Computed values

ScZr2ZnN in P4/mmm, point defect O_i[0], 30-atom supercell, referenced to the pure elements by SevenNet-0 (machine-learned potential) -> formation energy -4.77 eV
BaPdSn3, (100) film, about 10 Å thick, with Ni for the outermost Pd by BLYP -> work function 2.98 eV
Pt2AuZn7 (11-20) surface in P3m1, film 8.5 angstroms in thickness by vdW-DF3-opt1 (remark: doubtful: it includes the strain energy of another functional's geometry) -> surface energy 1.04 J/m2
ZrMnGe, (001) surface slab, thickness ≈ 14 Å, indices referred to the ordered cell by PBEsol+DMFT -> largest lasting moment of a d shell in the paramagnet 1.128 μB, largest instantaneous moment of a d shell 2.235 μB, mass enhancement of the quasiparticles 2.279
RbAgO2 in Cmcm, (100) surface, 9.3 Å film by HISS -> ionization potential 5.48 eV
Bi2As2Se3O4 in Amm2 by HSE -> calculated band gap 0.63 eV
Y3MnAl3Si2 (10-10) surface in P-62m, film 11.8 angstroms in thickness by PET-OMat-S (machine-learned potential) (remark: not the ground state) -> surface energy 1.28 J/m2
BaPt4In6 in P-6m2, point defect V_In[0] (11-fold site), 33-atom supercell, referenced to the pure elements by GGA-PBEsol -> formation energy 1.94 eV
Mo5WFe2S8 in P1 by r²SCAN -> magnetic moment 0.50 μB/atom
NbCo (001) surface in Pnma, film 10.0 angstroms in thickness by HISS -> work function 3.94 eV
Pb2SeTe in Pmm2, point defect S_Se, 1/8 substitution by GGA-PBEsol -> calculated gap between filled and empty levels 0.146 eV, calculated widest gap near the Fermi level 0.487 eV [lab value: undoped PbSe0.5Te0.5 (alloy, Fm-3m): band gap = 0.3 eV (300 K, optical gap)]
MgSnSi2O6 in R3 by HSEsol -> calculated band gap 3.99 eV
CdSnBi2 (110) surface in I-42d, film 4.7 angstroms in thickness by r²SCAN+SOC (remark: doubtful: it includes the strain energy of another functional's geometry) -> surface energy 0.30 J/m2
Al3B5N5P3 in P1, point defect P_Al[0] (site 3 of 3), supercell of 32 atoms by r²SCAN+D3(BJ) -> calculated widest gap near the Fermi level 1.139 eV, calculated gap between filled and empty levels 1.139 eV
SrLa3Rh8 in R3m, point defect V_La[0] (next to 4 La and 12 Rh), 36-atom supercell, referenced to the pure elements by HSE (remark: doubtful: it includes the strain energy of another functional's geometry) -> formation energy 2.80 eV
AuAsO3 in C2/m, Se substituting for O (2-fold site), 1 in 24 by r²SCAN+SOC -> calculated gap between filled and empty levels 0.000 eV
TaCo2 in Fd-3m, point defect Re_Co, 1/16 substitution by optB88-vdW (remark: doubtful) -> net spin moment of the cell 2.416 μB
Ni4Zn in R-3m, point defect Zn_Ni[0] (next to 9 Ni and 3 Zn), 35-atom cell, Ni-rich growth conditions by r²SCAN (remark: doubtful) -> formation energy -0.12 eV
Fe2Ge3 in P-4c2, point defect C_i[0], supercell of 40 atoms by r²SCAN (remark: doubtful) -> net spin moment of the cell 2 μB, largest spin moment on one atom 1.418 μB
Hf5C4N (100) surface in C2/m, film 4.7 angstroms in thickness by HISS (remark: doubtful: it includes the strain energy of another functional's geometry) -> surface energy 4.76 J/m2
AlSeAt in C2/m, point defect Br_Se, 1/12 substitution by r²SCAN+D3(BJ) -> lattice constant a 14.93 Å, lattice constant b 4.030 Å, lattice constant c 7.181 Å, mean distance from the doped site to its 3 nearest neighbours 2.853 Å, change in volume per atom -0.281 %
Ti2CrAg in P4/mmm, point defect Fe_Cr, 25% Fe doping by GGA-PBEsol -> density of states within about 0.4 eV of the Fermi level 0.976 states/eV per atom
ScGeTaO6 (100) surface in P4_2nm, film 4.6 angstroms in thickness by r²SCAN -> surface energy 1.12 J/m2
Cs2CaCdI6, (10-10) surface slab, ca. 7 Å thick, outermost iodine exchanged for chlorine by WC -> electron affinity 2.52 eV